First-principles data

compound  symmetry  theory  V/N [Å³/atom]  measured
CaMgMo3O8  P63mc  DFT-r2SCAN  11.9  -
ZnBe4S5  Imm2  DFT-HSE06  15.3  -
Rb₅TaCu₂P₄  P1̄  DFT-r2SCAN  29.4  -
TiH₃ (titanium trihydride)  Pm3̄n  DFT-r2SCAN  5.7  -
Li9Cr2F15  Cm  PBE0  9.7  -
InPb2Bi  P4/mmm  r²SCAN+rVV10  30.0  -
Rh₄PbBi  P6̄m2  DFT-r2SCAN  16.9  -
In5Sn3  P21/m  DFT-r2SCAN  32.4  -
BaSi (barium monosilicide)  Cmcm  DFT-r2SCAN  31.6  volume 30.97 Å³/atom (diffraction)
Li₇SbS₆  R3  DFT-r2SCAN  18.9  -
InOI  Pmmn  optB86b-vdW  24.5  -
TiNb3CuGe  C2  DFT-PBEsol  15.9  -
wurtzite magnesium monosulfide  P6₃mc  DFT-r2SCAN  22.8  MgS (Fm-3m): volume 17.61 Å³/atom (diffraction)
CsIn₅Te₈  C2/m  r²SCAN+rVV10  34.8  -
SrTiCl₆  R3  r²SCAN+rVV10  26.8  -
NaFeSe₂  I4̄2d  r²SCAN+rVV10  25.8  -
YThPt₂Ge₄  Immm  DFT-r2SCAN  19.6  -
NaAlSeS  C2/c  DFT-r2SCAN  23.3  -
ordered Ga₀.₅Al₀.₅Sb  P3m1  DFT-r2SCAN  29.2  -
RbReO₄ (rubidium perrhenate)  P2₁/c  DFT-r2SCAN  19.8  -
CsAuO  Cmcm  r²SCAN+rVV10  29.1  CsAuO (I4/mmm): volume 26.54 Å³/atom (diffraction)
BaPt6B4  P-3m1  DFT-r2SCAN  16.0  -
CoNi3Be4  Im-3m  DFT-r2SCAN  8.6  -
CsCaCl₃ (caesium calcium chloride)  I4/mcm  r²SCAN+rVV10  30.9  -
Mg₂ZnIn  Fm3̄m  DFT-r2SCAN  20.1  -
Sr₂TiNbO₅S  P4mm  DFT-r2SCAN  14.4  -
Ce2N2S  P-3m1  DFT-r2SCAN  17.8  -
rock salt lutetium monoselenide  -  DFT-r2SCAN  22.0  volume 21.67 Å³/atom (diffraction)
GaGe₃HTe₄  P3m1  r²SCAN+D4  27.0  -
KLiCa₂(PO₄)₂  P3̄  DFT-r2SCAN  12.2  -
Y₃Ge₃Si₂  P6̄2m  DFT-r2SCAN  20.9  -
In3Al3Si5O16  P1  r²SCANh  15.5  -